Task: estimate the r2SCAN+rVV10 result for Sn2NpCl8 [No. 12].
Answer: site moments (Np) 2.84 μB

Task: estimate the r2SCAN+U result for Cu3Mn(SeO3)4 [P-1].
Answer: site moments (Mn) 4.10 μB

Q: What does r2SCAN meta-GGA give for ordered Zr0.5Ti0.5Fe [No. 123]?
A: The site moments (Zr) is -0.56 μB, the site moments (Ti) is -0.99 μB and the site moments (Fe) is 2.05 μB.

Q: What does r2SCAN+U+rVV10 give for TiIn2NaI6 [No. 1]?
A: The site moments (Ti) is 0.97 μB.

Q: What does r2SCAN+U give for UTl2Br2Cl4 [No. 12]?
A: The site moments (U) is 1.86 μB.

Q: What does r2SCAN+U give for Ag7NiF12 [R-3]?
A: The site moments (Ni) is 1.75 μB.

Q: What does r2SCAN meta-GGA give for Ir3Cr [No. 194]?
A: The site moments (Cr) is 1.94 μB and the site moments (Ir) is -0.31 μB.

Task: estimate the r2SCAN meta-GGA result for PdFe2V [No. 123].
Answer: site moments (V) -2.10 μB, site moments (Fe) 2.73 μB and site moments (Pd) 0.04 μB

Task: estimate the r2SCAN+U result for VCrFrF6 [No. 74].
Answer: site moments (Cr) 2.51 μB and site moments (V) 2.20 μB

Task: estimate the r2SCAN meta-GGA result for Cu2CaCs3F9 [No. 164].
Answer: site moments (Cu) 0.77 μB

Task: estimate the r2SCAN meta-GGA result for Al3CoHf2 [No. 194].
Answer: site moments (Hf) 0.19 μB and site moments (Co) 1.20 μB

Task: estimate the r2SCAN+U+rVV10 result for IrNiCl6 [No. 163].
Answer: site moments (Ni) 1.64 μB and site moments (Ir) -0.45 μB

Task: estimate the r2SCAN meta-GGA result for Tl3Cr2VSe6 [C2/m].
Answer: site moments (Cr) 3.01 μB and site moments (V) 2.06 μB

Task: estimate the r2SCAN meta-GGA result for Mn2Ga5 [P4/mbm].
Answer: site moments (Mn) 2.87 μB
Experiment gives Mn2Ga5 (P4/mbm) an ordered moment of 1.777 μB (for Mn, neutron diffraction).

Task: estimate the r2SCAN+U result for K2V3MoF12 [R-3m].
Answer: site moments (V) 2.03 μB and site moments (Mo) 1.76 μB

Task: estimate the r2SCAN+U result for V2AmCeO8 [No. 119].
Answer: site moments (Ce) 0.85 μB and site moments (Am) 5.52 μB

Q: What does r2SCAN meta-GGA give for PtPd3 [No. 139]?
A: The site moments (Pt) is 0.56 μB.

Q: What does r2SCAN meta-GGA give for NiMn3 [No. 139]?
A: The site moments (Ni) is 0.83 μB.

Q: What does r2SCAN meta-GGA give for GaZnGd [No. 194]?
A: The site moments (Gd) is 7.20 μB and the site moments (Ga) is -0.03 μB.

Task: estimate the r2SCAN meta-GGA result for CsPuP2O8 [No. 147].
Answer: site moments (Pu) 2.81 μB

Task: estimate the r2SCAN meta-GGA result for IrPd12Pt3 [P4/mmm].
Answer: site moments (Ir) 0.32 μB

Q: What does r2SCAN+rVV10 give for EuSrH2I2 [No. 99]?
A: The site moments (Eu) is 6.73 μB.

Q: What does r2SCAN+rVV10 give for Np2LaCs3Se6 [No. 12]?
A: The site moments (Np) is 3.74 μB.

Task: estimate the r2SCAN meta-GGA result for CuAg2LiCl6 [No. 1].
Answer: site moments (Cu) -0.54 μB

Q: What does r2SCAN meta-GGA give for RuNi2Ca4C5 [No. 12]?
A: The site moments (Ni) is 0.07 μB and the site moments (Ru) is 0.14 μB.

Q: What does r2SCAN+rVV10 give for VPu3Rb3S8 [No. 166]?
A: The site moments (Pu) is 4.51 μB and the site moments (V) is 1.83 μB.

Task: estimate the r2SCAN+U result for Rb2CeInBr6 [P21/c].
Answer: site moments (Ce) 1.01 μB

Task: estimate the r2SCAN meta-GGA result for K4CePa3N8 [R-3m].
Answer: site moments (Ce) 0.06 μB

Task: estimate the r2SCAN+U result for MgFeV(P2O7)2 [P1].
Answer: site moments (Fe) 3.95 μB and site moments (V) -1.54 μB

Q: What does r2SCAN meta-GGA give for Fe2Rh [P-3m1]?
A: The site moments (Rh) is 1.01 μB.

Q: What does r2SCAN meta-GGA give for inverse Heusler CoMn2Si?
A: The site moments (Co) is 1.32 μB and the site moments (Si) is 0.04 μB.

Task: estimate the r2SCAN meta-GGA result for NaAmO5C [No. 194].
Answer: site moments (Am) 3.41 μB